DFT results

With HSE06@PBE, we obtain for GaB<sub>2</sub>N<sub>2</sub>P (space group #156) a computed E<sub>g</sub>^dir of 1.762 eV.

With PBE+D3(BJ), we obtain for monoclinic indium(II) selenide (space group #12) a bulk modulus K of 33 GPa. Experimentally, it has a bulk modulus of 44 GPa (equation-of-state fit).

With DFT (r2SCAN), we obtain for Ag<sub>2</sub>PbGeTe<sub>4</sub> (space group #40) (-2.4% (001) biaxial strain) a maximum first-shell Pb–neighbour separation r<sub>max</sub> of 3.919 angstrom and a lattice strain Δd/d<sub>0</sub> of the (001) planes of 2.442 %.

With r2SCAN+D3(BJ), we obtain for tellurium-I a lowest zone-centre optic mode frequency (negative when imaginary) of 89.20 cm^-1.

With DFT (PBE), we obtain for YInAlN<sub>3</sub> (space group #107) (in the YInGaN<sub>3</sub> lattice) a m<sub>e</sub>* of 0.11 m0.

Calculations on a sheet of As<sub>2</sub>Te<sub>2</sub>Se with PBE+D4 yield an ionization energy of 4.9 eV.

With DFT (r2SCAN), we obtain for Ta<sub>3</sub>Hg (space group #221) a computed energy band gap of 0.0 eV.

With PBE+D3(BJ), we obtain for WMo<sub>3</sub>S<sub>8</sub> (space group #63) an enthalpy of formation of -1.0 eV atom⁻¹.

Calculations on AlIn<sub>2</sub>N<sub>3</sub> (space group #164) with DFT (r2SCAN) yield a V/N of 11 Å3/atom.

Calculations on Cs<sub>2</sub>RbTaO<sub>8</sub> (space group #121) ((001)-plane biaxial strain: +3%, cell clamped out of plane) with DFT-LDA yield a m<sub>e</sub>* of 1.12 m0.

With DFT (PBE), we obtain for a sheet of ZrSSe (remark: doubtful) an ionization energy of 6.1 eV.

Calculations on Ti<sub>3</sub>Co<sub>3</sub>GeSi<sub>2</sub> (space group #189) with MACE-MPA-0 (machine-learned potential) (remark: without LO-TO splitting) yield a highest phonon wavenumber at q = 0 (without LO–TO splitting) of 409 cm^-1.

With DFT (PBEsol), we obtain for Pb<sub>2</sub>SnTiO<sub>6</sub> (space group #25) a computed E<sub>g</sub>^dir of 1.660 eV.

With HSE03, we obtain for GeTi<sub>3</sub>O<sub>8</sub> (space group #12) a computed E<sub>g</sub>^dir of 2.684 eV.

With AM05, we obtain for Ge2InNbO6 (space group Amm2) a m<sub>e</sub>* of 0.81 m0.

With DFT (PBEsol), we obtain for Fe<sub>7</sub>Co<sub>4</sub>Ni<sub>3</sub> (space group #6) a net magnetic moment μ of 1.8 μB/atom.